Calculated properties

Compound	Symmetry	System	Theory	Result	expt.
SrNiGe	P4/nmm	-	PBEsol	V/N 21.3 A^3/atom	SrNiGe (Pnma): volume = 22.71 Å³/atom (293 K, diffraction)
AuCuLaMg	R3m	-	PET-MAD-S 1.6 (machine-learned potential)	V/N 22.2 A^3/atom	-
Au₃Zr₂	P4/nmm	-	r2SCAN	ΔEf -0.64 eV atom⁻¹	-
CsRbGeBr4	I4mm	+1% biaxial strain in the (110) plane	PBEsol	min. optical phonon freq. at Γ (imag. as negative) 25.23 cm^-1	-
BiNa₃O₉Ta₂	P-3m1	-	r2SCAN	theoretical Eg (direct) 2.720 eV	-
HfTiSi	Fmmm	-	LDA	DOS near EF (about ±0.2 eV) 0.521 states/eV per atom	-
In₂N₃Sc	P-3m1	-1.5% isotropic strain within the (0001) plane	HSE06	theoretical electronic band gap 2.29 eV	-
Ba₂O₆TaTl	Fm-3m	under uniaxial strain of -0.8% in the [001] direction	r2SCAN	strain energy per atom 0.534 meV per atom; uniaxial stress (tension positive) -1.442 GPa	-
FNPbSnSr₆	F-43m	-	r2SCAN	theoretical electronic band gap 0.22 eV	-
Ni₂SnTa	Fm-3m	-	PBEsol	C44 87.64 GPa; isotropic Poisson ratio (VRH) 0.389; longitudinal wave velocity of the polycrystalline aggregate 4.680 km s⁻¹; vt (polycrystal) 1.997 km s⁻¹; Debye temperature ΘD from the average sound velocity 277.0 K	-
CaSc2Au3	P4/mmm	-	rev-vdW-DF2	ΔEf -0.86 eV atom⁻¹	-
NaLiAu2Pb2Te4	P2	-2% uniaxial strain along [100]	PBEsol	theoretical Eg (direct) 1.217 eV	-
CdGeAs2	C2	-	HSE06	DOS near EF (about ±0.4 eV) 0.097 states/eV per atom	-
AuPbPr	P6₃mc	-	PBEsol+SOC	magnetic moment 0.71 μB/atom	-
CGeSi	P3m1	P = 6 GPa	r2SCAN+rVV10	DOS near EF (about ±0.2 eV) 0.175 states/eV per atom	-
AgCu2Al	P-6m2	-	PBEsol	ΔEf -0.04 eV atom⁻¹	-